[HSE06] AuSb2Si4 [C2/m], ε_biax = -1% in the (001) plane: V/N = 21 Å³ per atom
[r²SCAN] Ga5PbSr5 [P-6m2]: V/N = 28 Å³ per atom
[LDA] orthorhombic Se2Si, ε_biax = -3% in the (001) plane (remark: doubtful: it relaxed to a cell whose proportions differ from the given one's by over 8%): V/N = 24 Å³ per atom; vs experiment: unstrained Se2Si (Ibam): volume 28.28 Å³/atom (diffraction)
[r²SCAN] Cl6CsHgTl [P312]: V/N = 35 Å³ per atom
[r²SCAN] HgIn2O4 [Fd-3m]: V/N = 14 Å³ per atom
[MACE-MPA-0 (machine-learned potential)] Al2Hf2O7 [C2/m]: V/N = 13 Å³ per atom
[rVV10] C4H6Cl10Ge4 [P-1], uniaxially strained by -0.5% along [010]: V/N = 19 Å³ per atom
[GGA-PBEsol] BaLaO6Ti2 [P4/mmm], at 15 GPa: V/N = 11 Å³ per atom
[r²SCAN] AlC2Cr2Mo [P6_3/mmc]: V/N = 12 Å³ per atom
[MS1] CeRuSbO [P4/nmm]: V/N = 19 Å³ per atom
[PET-OMat-S (machine-learned potential)] GaLiS2 [Fdd2]: V/N = 20 Å³ per atom; vs experiment: GaLiS2 (Pna21): volume 19.90 Å³/atom (diffraction)
[HSE06] CaCdF6Tl2 [P4/mmm], at 3 GPa: V/N = 17 Å³ per atom
[PET-OMAD-S (machine-learned potential)] CuF4In [P-43m], at 4 GPa: V/N = 16 Å³ per atom
[GGA-PBEsol] LaLuO3 [P3m1]: V/N = 14 Å³ per atom
[BEEF-vdW] Y2Zr2Rh3 [R-3m]: V/N = 22 Å³ per atom
[GGA-PBEsol] ordered CdS0.8Se0.2 [I4/m], uniaxially strained by -1% along [001]: V/N = 20 Å³ per atom
[GGA-PBEsol] Al2O5Ti [Pnnm], at 5 GPa: V/N = 11 Å³ per atom
[GGA-PBEsol] CaCd2Cs2Te4 [C2/m]: V/N = 37 Å³ per atom
[r²SCAN] PdTa4 [I4/m], at 10 GPa: V/N = 17 Å³ per atom
[LDA] Co4ZnGa3 [P4/mmm]: V/N = 11 Å³ per atom
[GGA-PBEsol] Al3Ir2Rh4Sn3 [Pmmm]: V/N = 15 Å³ per atom
[PET-OMat-S (machine-learned potential)] Ir4Pd3V [I4/mmm]: V/N = 15 Å³ per atom
[HSE06] AuAlS2 [I-42d]: V/N = 21 Å³ per atom
[PET-OMat-S+D3(BJ) (machine-learned potential)] Hg7S2Se2Te3 [R3m]: V/N = 31 Å³ per atom
[PET-MAD-S 1.6 (machine-learned potential)] Al3LaMg4 [P4/mmm], ε_biax = -3% in the (100) plane: V/N = 23 Å³ per atom
[r²SCAN] MoTa2Ti [P4/mmm]: V/N = 17 Å³ per atom
[SOGGA] Mg2CrN3 [C2/c]: V/N = 11 Å³ per atom
[r²SCAN] ordered Zn0.25Hg0.75Te [P-43m]: V/N = 34 Å³ per atom
[r²SCAN+D3(BJ)] CO2 [P4_2/mnm], at 1.5 GPa: V/N = 12 Å³ per atom; vs experiment: CO2 (Pa-3) at ambient pressure: volume 14.82 Å³/atom (150 K, diffraction)
[revTPSS] CuIrNbRu [Pmmm]: V/N = 14 Å³ per atom
[HSEsol+SOC] MnNb2 [I4/mmm]: V/N = 15 Å³ per atom
[PET-OMat-S (machine-learned potential)] CoInMn2 [F-43m], ε_biax = -1.2% in the (001) plane: V/N = 14 Å³ per atom